First-principles data

PBE+SOC predicts that ordered Ga1.5Al0.5O3 in Cm, no. 8 (+1% biaxial strain in (100), no Poisson relaxation) has a m_e* of 0.25 m_0.

MACE-MPA-0 (machine-learned potential) gives Mg3GaAlO6 in R3m an elastic tensor component C44 of 52.37 GPa, a Poisson's ratio (Voigt–Reuss–Hill average) of 0.369, a polycrystalline P-wave velocity of 7.574 km s⁻¹, a v_t (polycrystal) of 3.446 km s⁻¹ and a Debye temperature from elastic constants of 515.8 K.

PBE+D3(BJ) predicts that ReS4W in P-6m2, no. 187 (using the TaWS4 cell parameters) has a near-Fermi-level density of states (DOS, window half-width ≈ 0.2 eV) of 0.463 states/eV per atom, a spin polarization P close to the Fermi level of 17.45 % and a maximum spin magnetic moment on a single atom of 0.467 μB.

PBE+D3(BJ) gives 2H-tin disulfide (-1% strain applied along the [1-100] axis) an average transverse strain of 0.292 %.

GGA-PBEsol gives GeSiSn in Imm2, no. 44 an atomic volume of 25.2 Å³ per atom.

GGA-PBE gives Ba2LaFe3O9 in P-3m1 (at 10 GPa) a net magnetization of 0.65 μB/atom.

SevenNet-l3i5 (machine-learned potential) gives Hf2O6Sn in P-3m1, no. 164 an E_f of -2.76 eV/atom.

GGA-PBEsol predicts that ordered Sn0.5Ge0.5S in P4/mmm, no. 123 has an atomic volume of 21.5 Å³ per atom.

PET-OMAD-S (machine-learned potential) predicts that Zr4InAlN2 in P-6m2 has an E_f of -1.23 eV/atom.

GGA-PBE predicts that CuPt-ordered In0.5Ga0.5As in R3m, no. 160 has a mass density of 5.192 g/cc, an average nearest-neighbor distance ⟨d_NN⟩ of 2.540 angstrom, an a of 4.225 angstrom, a cell parameter along the c axis of 20.76 angstrom and an average As-site bond length (4 nearest neighbors) of 2.591 angstrom.

rev-vdW-DF2 gives C2In4Sn in R3m, no. 160 (+1.5% (0001) biaxial strain) an a of 3.644 angstrom, a cell parameter along the c axis of 40.52 angstrom, a mass density of 6.436 g/cc, an average nearest-neighbor distance ⟨d_NN⟩ of 2.517 angstrom, a d_min(Sn–first shell) of 2.921 angstrom and a d_max from Sn to its first coordination shell of 2.921 angstrom.

PBE+D3(BJ) predicts that β-bismuth monoiodide (+2.25% strain applied along the [100] axis) has an a of 14.89 angstrom, a b lattice parameter of 4.345 angstrom, a cell parameter along the c axis of 10.47 angstrom, a mass density of 7.019 g/cc, an average nearest-neighbor distance ⟨d_NN⟩ of 3.090 angstrom and a d_min(I–first shell) of 3.115 angstrom. Experimentally, BiI (C2/m) has a = 14.251, b = 4.43, c = 19.976 Å (single crystal, 300 K, single-crystal X-ray diffraction, on the paper's own axes).